{"compound": "jamesonite (FePb4S14Sb6)", "method": "BLYP", "remark": "it relaxed far from the starting structure", "electronic dielectric constant": 9.69}
{"compound": "GaNTi2 MAX phase", "method": "r2SCAN+rVV10", "G_iso [GPa]": 123, "polycrystalline elastic modulus E [GPa]": 299, "Poisson's ratio of a randomly oriented polycrystal": 0.216, "C11 [GPa]": 333, "C12 [GPa]": 84.0, "C13 [GPa]": 109}
{"compound": "cubanite (CuFe2S3)", "method": "HSE06+D3", "remark": "D3 may have made this false", "G_iso [GPa]": 22.5, "polycrystalline elastic modulus E [GPa]": 61.0, "Poisson's ratio of a randomly oriented polycrystal": 0.354, "C11 [GPa]": 103, "C12 [GPa]": 47.1, "C13 [GPa]": 49.5}
{"compound": "B2 MgY", "method": "optB86b-vdW", "C33 [GPa]": 52.8, "C44 [GPa]": 39.6, "C66 [GPa]": 39.6, "experimental value": "C44 39 GPa"}
{"compound": "CsCl-type FeTi", "method": "vdW-DF-cx", "bulk modulus K [GPa]": 209}
{"compound": "BaSm2CuO5", "space_group": "Pnma", "method": "BLYP", "ΔEf [eV/atom]": -2.7}
{"compound": "As2In2Sr", "space_group": "P63/mmc, #194", "method": "revPBE+D3", "cell volume per atom [Å³ per atom]": 28}
{"compound": "rutile O2Ti", "system": "using the r2SCAN-rVV10 relaxed structure", "method": "r2SCAN", "electronic dielectric constant": 7.00, "experimental value": "electronic permittivity 7.37 (rutile, weighted mean over directions)"}
{"compound": "orthorhombic Br2Pb", "method": "revPBE+D3", "ΔEf [eV/atom]": -0.9, "experimental value": "formation enthalpy -66.24 kcal/mol, or -0.9575 eV/atom (298 K)"}
{"compound": "CeAl2", "space_group": "Fd-3m", "method": "RPBE", "net spin moment [μB per atom]": 0.3}
{"compound": "Au2Ti", "space_group": "I4/mmm, #139", "method": "r2SCAN, corrected for spin-orbit coupling", "ΔEf [eV/atom]": -0.5}
{"compound": "hexagonal HoMnO3", "space_group": "P63cm, #185", "method": "vdW-DF2", "remark": "4f moments left out", "spin contribution to the Mn magnetic moment [μB]": 3.08, "experimental value": "ordered moment 3.5 μB (hexagonal, for Mn, 4.2 K)"}
{"compound": "GaY", "space_group": "Cmcm, #63", "method": "HSE06+D3", "cell volume per atom [Å³ per atom]": 23, "experimental value": "volume 23.79 Å³/atom (diffraction)"}
{"compound": "Cs2HgSe8Sn3", "space_group": "P212121, #19", "method": "r2SCAN", "cell volume per atom [Å³ per atom]": 35, "experimental value": "volume 33.20 Å³/atom (293 K, diffraction)"}
{"compound": "rhombohedral Br6Cs4Pb", "method": "r2SCAN-L", "lattice parameter a [Å]": 13.764, "c [Å]": 17.340, "experimental value": "a = 13.719, c = 17.308 Å (trigonal zero-dimensional halide, powder, 298 K, hexagonal setting, synchrotron XRD)"}
{"compound": "calcite-type BFeO3", "space_group": "R-3c, #167", "system": "structure optimized with r2SCAN+U", "method": "B3LYP", "calculated electronic band gap [eV]": 3.6}
{"compound": "B3NaO5", "space_group": "P21/c, #14", "method": "MS2", "lattice parameter a [Å]": 8.988, "b-axis lattice constant [Å]": 11.028, "c [Å]": 12.039, "lattice parameter β [°]": 90.30}
{"compound": "KP3Si2", "space_group": "C2/c, #15", "method": "RPBE", "ΔEf [eV/atom]": -0.4}
{"compound": "CeNaP2Se6", "space_group": "P21/c, #14", "method": "AM05", "lattice parameter a [Å]": 12.336, "b-axis lattice constant [Å]": 7.732, "c [Å]": 11.625, "lattice parameter β [°]": 112.72}
{"compound": "kesterite Cu2ZnGeS4", "space_group": "I-4", "method": "vdW-DF-cx", "lattice parameter a [Å]": 5.295, "c [Å]": 10.515, "experimental value": "a = 5.342, c = 10.51 Å (X-ray diffraction)"}
{"compound": "O8W2Zr", "space_group": "P213, #198", "method": "rev-vdW-DF2", "lattice parameter a [Å]": 9.244, "experimental value": "a = 9.155 Å (302 K, diffraction)"}
{"compound": "stannite-type CoCu2S4Sn", "method": "r2SCAN+rVV10", "calculated electronic band gap [eV]": 0.7}
{"compound": "sillenite-type Bi12GeO20", "system": "using the r²SCAN-relaxed structure", "method": "LC-ωPBE", "calculated smallest direct gap [eV]": 8.81}
{"compound": "pyrite CoS2", "method": "revPBE", "cell volume per atom [Å³ per atom]": 14, "experimental value": "volume 14.16 Å³/atom (295 K, diffraction)"}